monoclinic Cd<sub>2</sub>SSe in Cm, neutral Cd vacancy (VCd) (site 3 of 4), 32-atom cell | r2SCAN | average outward relaxation of the first-neighbor shell around the defect -0.121 angstrom | maximum host-atom displacement Δr<sub>max</sub> 0.280 angstrom
trigonal Sc<sub>3</sub>Sb<sub>2</sub>S(10-10) surface in P-3m1, 13.6 Å film | HSEsol+SOC (remark: doubtful: it includes the strain energy of another functional's geometry) | surface energy 1.4 J m⁻²
Hg3Se2Te in Cc, (010) surface, 13.3 Å film | mBEEF | E<sub>vac</sub> − E<sub>CBM</sub> 5.0 eV
IrAl3 in Cmcm, (001) surface, 12.7 Å film | PBEsol | DOS near E<sub>F</sub> (about ±0.2 eV) 0.424 states/eV per atom
A-type Pu<sub>2</sub>O<sub>3</sub>(10-11) surface, 8.5 Å film | MACE-MPA-0 (machine-learned potential) | surface energy 0.8 J m⁻²
orthorhombic CaSn<sub>2</sub>S<sub>5</sub> in Pmmn, ultrathin sheet, 2 layers | optB88-vdW | harmonic mean of the directional hole effective masses 0.709 m_e
Mg14ZrNi in P-6m2, neutral Mg vacancy (next to 12 Mg), 32-atom cell | LDA | DOS near E<sub>F</sub> (about ±0.4 eV) 0.555 states/eV per atom
monoclinic SnPt<sub>2</sub>S<sub>2</sub>Se<sub>4</sub> in C2/m, N-on-Se substitution (NSe) (next to 3 Pt), 1 in 12 | rVV10 | DOS near E<sub>F</sub> (about ±0.4 eV) 0.176 states/eV per atom
tetragonal MnFeAl<sub>2</sub>(100) surface in I-4m2, 3.6 Å film | HISS (remark: doubtful) | work function Φ 3.8 eV
cubic LaScAgGa(110) surface in F-43m, 10.1 Å film | HSE06 (remark: doubtful: it includes the strain energy of another functional's geometry) | surface energy 1.0 J m⁻²
ScMoB2 in Amm2, (010) surface, 9.7 Å film | HSE06 | DOS near E<sub>F</sub> (about ±0.2 eV) 0.455 states/eV per atom
NbO2I, Br substituting for I in a sheet, 25% Br | PBEsol (remark: doubtful) | E<sub>vac</sub> − E<sub>CBM</sub> 5.1 eV
tetragonal ScCoBN(100) surface in P4/nmm, 8.2 Å film | vdW-DF3-opt2 | work function Φ 4.3 eV
hexagonal MgGa(11-20) surface in P-6m2, 7.9 Å film | HSE12 (remark: doubtful: it includes the strain energy of another functional's geometry) | surface energy 0.7 J m⁻²
tetragonal TaMoN in P4/nmm | WC | DOS near E<sub>F</sub> (about ±0.4 eV) 0.288 states/eV per atom
hexagonal LaCmCl<sub>6</sub> in P-6 | PBEsol+SOC | net spin moment 0.8 Bohr magnetons per atom
hexagonal Y<sub>3</sub>CuAl<sub>3</sub>Si<sub>2</sub>(10-10) surface in P-62m, 11.9 Å film | HISS | computed energy band gap 0.0 eV
trigonal Ba<sub>3</sub>FeTa<sub>2</sub>O<sub>9</sub> in P-3m1 | AM05 | net spin moment 0.3 Bohr magnetons per atom
orthorhombic TiV<sub>3</sub>In<sub>2</sub> in Amm2 | AM05 (remark: doubtful: it includes the strain energy of another functional's geometry) | mixing energy relative to V<sub>2</sub>In and Ti<sub>2</sub>In in the I4/mmm structure 44.73 meV/atom
hexagonal BaHf<sub>3</sub>N<sub>4</sub> in P6<sub>3</sub>/mmc, Cl-on-N substitution (ClN) (3-fold site), 1 in 24 | PBEsol | DOS near E<sub>F</sub> (about ±0.4 eV) 0.274 states/eV per atom
MgYRh in P-62m, (10-10) surface, 6.3 Å film | optB88-vdW | DOS near E<sub>F</sub> (about ±0.2 eV) 0.439 states/eV per atom
tetragonal Fe<sub>2</sub>Rh<sub>5</sub>AuAl<sub>4</sub> in I4/mmm | MACE-MPA-0 (machine-learned potential) (remark: doubtful: it relaxed to a cell whose proportions differ from the given one's by over 8%) | E<sub>form</sub> -0.6 eV per atom
tetragonal Ti<sub>3</sub>VFe<sub>4</sub>(110) surface in P4/mmm, 10.2 Å film | PBEsol | DOS near E<sub>F</sub> (about ±0.2 eV) 0.744 states/eV per atom | largest single-site spin moment (m<sub>max</sub>) 0.000 μ_B
tetragonal MoSi in P4/nmm, neutral interstitial B atom (B<sub>i</sub>), 32-atom cell, Mo-rich | SG4 (remark: doubtful: it includes the strain energy of another functional's geometry) | E<sub>form</sub> 0.9 eV
Zr5Pt in Cmmm | PET-OMat-S (machine-learned potential) | K<sub>0</sub> 97 GPa
tetragonal TiVW(100) surface in P4/nmm, 10.8 Å film | r2SCAN+SOC | DOS near E<sub>F</sub> (about ±0.2 eV) 1.173 states/eV per atom
trigonal CdI<sub>2</sub> in P-3m1, ultrathin sheet, 3 layers | HSE03 | computed lowest direct bandgap 3.292 eV | harmonic mean of the directional hole effective masses 0.769 m_e [measured: CdI2 (P63mc): smallest direct gap 3.8 eV (at an unstated temperature, by optical reflectivity, on a single crystal)]
CdZn2Se3 in I-4m2, neutral Zn vacancy, 30-atom cell, from the pure elements | HSE06 (remark: doubtful: it includes the strain energy of another functional's geometry) | E<sub>form</sub> 4.5 eV
tetragonal CaZrMn<sub>4</sub>Si<sub>4</sub> in P4/mmm, Pb-on-Si substitution (PbSi) (site 2 of 2), 1 in 16 | HSE06 (remark: doubtful: the average over energy may be far from the value at the Fermi level itself, and can even change the other way) | spin polarization near E<sub>F</sub> -25.11 %
monoclinic Pb<sub>5</sub>HgSe<sub>6</sub> in C2/m | r2SCAN | mass density 8.285 g/cm³ | nearest-neighbor distance averaged over all atoms 2.975 angstrom | lattice parameter along the a axis 7.501 angstrom | b-axis lattice constant 12.90 angstrom | c 7.534 angstrom | β angle of the conventional unit cell 109.9 deg
CoTeI in C2/m, sheet, 1 layer | LDA | E<sub>form</sub> -0.2 eV per atom
Hf3Ta4C7 in Cm, N substituting for C (site 6 of 7), 1 in 21 | r2SCAN | lattice parameter along the a axis 5.548 angstrom | b-axis lattice constant 3.202 angstrom | c 18.41 angstrom | average bond length at the dopant site (6 nearest neighbors) 2.297 angstrom | volumetric strain based on volume per atom -0.223 %